Calculated properties

Formula	Symmetry	Case	Functional	Remark	Result	expt.
monoclinic PdV	P2/m, No. 10	-	SevenNet-l3i5 (machine-learned potential)	doubtful: the cells may differ in a second way, such as a distortion that only some of them made, so their differences needn't come from the stated change	maximum phonon frequency at Γ (simulation cell) 226.6 cm^-1	-
orthorhombic RbCN	Pmmn, No. 59	-	N12	-	V/N 26.6 Å^3/atom	-
cubic TiRbFrCl6	F-43m, No. 216	-	GGA-PBEsol	-	Voigt-Reuss-Hill Poisson ratio ν_VRH 0.283; polycrystalline longitudinal sound velocity 2.345 km s⁻¹; transverse elastic wave velocity in the polycrystal 1.289 km s⁻¹; ΘD (elastic) 139.2 K	-
TaVIr6Al4	I4/mmm	+2.4% uniaxial strain along [001]	SevenNet-0 (machine-learned potential)	-	V/N 14.2 Å^3/atom	-
trigonal InLiP	P-3m1, No. 164	-	HSE	-	calculated band gap 0.99 eV	-
monoclinic SnAl2GeSe3S	Cm, No. 8	-	r²SCAN	doubtful: the cell and its end members may not have kept one structure	mixing enthalpy with respect to Fmm2 Al2Sn2Se3S and Fmm2 Al2Ge2Se3S -1.880 meV atom⁻¹	-
tetragonal MnNaSb	P4/nmm, No. 129	-1% axial strain in the [100] direction	HSE	-	magnetization M 0.00 μ_B/atom	-
orthorhombic BN	Fmm2, No. 42	[001]–[100] shear strain: +2.25%	HSE	-	calculated smallest valence-to-conduction band gap at the same k-point 5.921 eV	BN (hexagonal (layered), P63/mmc): smallest direct gap = 6.42 eV (film, 300 K, photocurrent excitation spectroscopy)